crystal  symmetry  system  functional  result  experiment
orthorhombic IrAlS  Pmn2₁, no. 31  -  MS2  calculated lowest direct bandgap 1.019 eV  -
cubic TiRhP  F-43m, no. 216  -  WC  calculated lowest direct bandgap 1.950 eV  -
AcScTeO6  P312  -  GGA-PBEsol  calculated lowest direct bandgap 2.930 eV  -
tetragonal AgAlSiSe₄  I-4, no. 82  -1% uniaxial strain parallel to [001]  MS-B86bl  calculated lowest direct bandgap 2.484 eV  -
K2CdTe2  Ibam  -  GGA-PBEsol  calculated lowest direct bandgap 1.838 eV  -
chalcopyrite AgAlS₂  I-42d, no. 122  (001)-plane biaxial strain: +2.4%, cell clamped out of plane  HSE06  calculated lowest direct bandgap 3.059 eV; E(ε) − E(0) 10.38 meV/atom; average in-plane stress (tensile positive) 3.116 GPa  unstrained AgAlS2 (I-42d): band gap = 3.13 eV (single crystal, room-temperature gap)
zinc-blende CdS  F-43m, no. 216  applied [110]–[001] shear of +1.5%  r²SCANh  calculated lowest direct bandgap 2.084 eV  unstrained CdS (sphalerite, F-43m): band gap = 2.42 eV (298 K)
orthorhombic GaAl₂P₃  Imm2, no. 44  under 8 GPa  HSE06  calculated lowest direct bandgap 2.499 eV  -
orthorhombic MgHfN₂  Pnma, no. 62  -  HSE06  calculated lowest direct bandgap 2.762 eV  -
rhombohedral Cs₃TlF₄  R3m, no. 160  biaxially strained by +2% in the (0001) plane  HSE06  calculated lowest direct bandgap 5.810 eV; E(ε) − E(0) 2.000 meV/atom; average in-plane stress (tensile positive) 0.576 GPa  -
monoclinic ScVO₄  P2/c, no. 13  under 3 GPa  RS-DDH  calculated lowest direct bandgap 3.639 eV  ScVO4 (I41/amd) at ambient pressure: optical gap = 3.49 eV (77 K, lowest band of the luminescence excitation spectrum)
tetragonal In₂Ga₂AlAs₅  I-4m2, no. 119  -  HSE06  calculated lowest direct bandgap 1.092 eV; direction-averaged hole mass mh (harmonic mean) 0.140 m_e  -